DFT results

RbTaWO<sub>6</sub> (Ima2, orthorhombic), temperature: 1200 | PET-MAD, by classical dynamics at 300 K | linear thermal expansivity at 300 K by molecular dynamics using a universal machine-learned force field 2.6 ×10⁻⁶ K⁻¹
barium sulfate (P-1, triclinic) | r²SCAN | crystallographic density D<sub>x</sub> 4.52 g/cm3 | cohesive energy 5.14 eV per atom; vs experiment: BaSO4 (Pnma): cohesive energy = 2929 kJ/mol (298 K, enthalpy of atomisation at 298.15 K); BaSO4 (rhombic, Pnma): density = 4.5 g/cm³
CuNbTe2 (P63mc) | r2SCAN+rVV10 | crystallographic density D<sub>x</sub> 7.46 g/cm3 | ΔE vs. competing phases 85 meV/atom | cohesive energy 4.30 eV per atom
Fe3Cr3O8 (Pmma), transition: Curie | r2SCAN+U fit to orders | Weiss constant from a fit to ordered spin states -329 K
TiVC<sub>2</sub> (Fd-3m, cubic) | r²SCAN | magnetic moment per atom 0.00 μB/atom
RbScSe2 (R-3m) | r2SCAN+rVV10 | crystallographic density D<sub>x</sub> 4.40 g/cm3 | ΔE vs. competing phases -78 meV/atom
potassium osmate (P-62m, hexagonal) | HSE06 | theoretical E<sub>gap</sub> 2.50 eV
FeGaAl11 (Cm) | PBE | formation energy -0.08 eV per atom
LiAu<sub>2</sub>Sn (P6<sub>3</sub>/mmc, hexagonal) | r²SCAN | G 25 GPa | Young's modulus E 67 GPa
KAg<sub>3</sub>Se<sub>2</sub> (C2/m, monoclinic) | r²SCAN | formation energy -0.50 eV per atom
BaCa<sub>2</sub>As<sub>2</sub> (P-3m1, trigonal) | r²SCAN | magnetic moment per atom 0.00 μB/atom
Ti<sub>3</sub>W<sub>2</sub>Mo<sub>4</sub>C<sub>9</sub> (R-3m, rhombohedral) | r²SCAN | formation energy -0.47 eV per atom
NaAl<sub>2</sub>F<sub>7</sub> (Imma, orthorhombic) | r²SCAN | theoretical smallest direct band-gap energy E<sub>g</sub>,dir 8.09 eV
antimony trioxide (P4<sub>2</sub>/m, tetragonal) | PBE | V/N 16.3 Å3/atom; vs experiment: Sb2O3 (Fd-3m): volume = 17.17 Å³/atom (diffraction)
PtSc<sub>4</sub>Te<sub>5</sub> (C2/m, monoclinic) | optB86b-vdW | magnetic moment per atom 0.00 μB/atom
KMn<sub>4</sub>AsS<sub>3</sub> (Cmmm, orthorhombic) | r²SCAN | magnetic moment per atom 0.00 μB/atom